Simulation summary

formula	symmetry	case	functional	remark	result	lab value
PbGe3	P-4m2	on the lattice of SnGe3	DFT (LDA)	-	shear modulus (Hill average) 37.38 GPa; Young's modulus (Hill average) 94.57 GPa; elastic constant C11 120.9 GPa; elastic constant C12 32.14 GPa; elastic constant C13 48.68 GPa; elastic constant C33 102.7 GPa	-
LaRuSi (lanthanum ruthenium silicide)	P4/nmm, tetragonal	-	SevenNet-0 (machine-learned potential)	-	lowest optical phonon at the zone centre (negative if imaginary) 60.61 cm⁻¹	-
MgBe4Au3	R3	-	SCAN	-	density of states within about 0.2 eV of the Fermi level 0.183 states/eV per atom	-
PtCu4	R-3m	+1.5% biaxial strain in the (0001) plane, other dimensions held	SevenNet-l3i5 (machine-learned potential)	-	energy relative to the unstrained cell 7.248 meV/atom; mean in-plane stress, positive in tension 5.719 GPa	-
Pb3ZnSe4	R-3m	on the lattice of Pb3ZnS4	DFT-PBE	doubtful	density of states within about 0.2 eV of the Fermi level 0.024 states/eV per atom	-
In2GaAlO6 (indium gallium aluminum oxide)	R3, rhombohedral	under biaxial strain of +1% in the (0001) plane	r²SCAN+D4	-	hole mass (harmonic mean over directions) 1.944 m_e	-
Ge1 S2 Sn1	-	2D form, εyy = +1.5%, other strain components zero, y in-plane and ⊥ shortest lattice vector	HSE06@PBE	-	calculated band gap 1.52 eV	-
antifluorite lithium telluride	-	-	DFT-PBE	-	mean electron effective mass 0.36 m_e	-
NiW intermetallic	Pmm2, orthorhombic	under biaxial strain of -0.5% in the (001) plane	DFT-PBEsol	-	lattice constant a 2.621 Å; lattice constant b 3.677 Å; lattice constant c 8.119 Å; density 15.44 g/cm³; mean distance to the nearest neighbour 2.544 Å; shortest distance from Ni to its first shell of neighbours 2.497 Å	-
6H-SiC	P63mc	-2.4% biaxial strain in the (11-20) plane	DFT-PBEsol	-	volume 9.9 Å³/atom	unstrained SiC (6-layer polytype, P63mc): volume = 10.36 Å³/atom (diffraction)
Mg4Zn3O7 (magnesium zinc oxide)	R3m, rhombohedral	-	mBJ	-	calculated band gap 4.19 eV	-
HfZr2VN4	Pmm2	-	SevenNet-l3i5 (machine-learned potential)	-	formation energy -1.51 eV/atom	-
Bi2 Co1 Ge1 O6	R3, rhombohedral	-	DFT (r2SCAN)	-	net magnetic moment 0.30 μB/atom	-
Cd3 Pb1 S2 Se2	Cm, monoclinic	under biaxial strain of -2% in the (100) plane	DFT-PBEsol	-	longest distance from Se to its first shell of neighbours 2.933 Å	-
PbRu3O8	C2/m	-1% uniaxial strain along [001]	DFT-PBEsol	-	longest distance from O to its first shell of neighbours 2.357 Å; mean transverse strain 0.460 %	-
Pt4Pd intermetallic	R-3m, rhombohedral	under biaxial strain of -0.8% in the (0001) plane	EAM (force field)	-	volume 14.8 Å³/atom	-
Ga2 S1 Se1	-	2D form, in-plane εxx = εyy = +1%	DFT (r2SCAN)	doubtful	ionization energy 6.31 eV	-
In2GaAlS6	P-6m2	-	DFT (r2SCAN)	-	mean electron effective mass 0.15 m_e	-
NaScNb2O6 (sodium scandium niobium oxide)	P4/mmm, tetragonal	-	MACE-MPA-0 (machine-learned potential)	-	formation energy -2.50 eV/atom	-
Fe2CoNi intermetallic	P4/mmm, tetragonal	-	DFT-PBEsol	without LO-TO splitting	highest zone-center phonon frequency 316 cm-1	-
InAlO3 (indium aluminum oxide)	Pm-3m, cubic	-	DFT (r2SCAN)	-	volume 9.9 Å³/atom	-
Zr2CAl MAX phase	P63/mmc	-	DFT (r2SCAN)	-	bulk modulus 131 GPa	-
Tm3Co6Sn5 intermetallic	Immm, orthorhombic	-	DFT-PBE	-	lattice constant a 4.295 Å; lattice constant b 9.604 Å; lattice constant c 12.31 Å	-
B1 Ga1 O2 S1	Ima2, orthorhombic	shear strain of +1.2% between the [010] and [001] directions	DFT-PBEsol	-	mean electron effective mass 0.36 m_e	-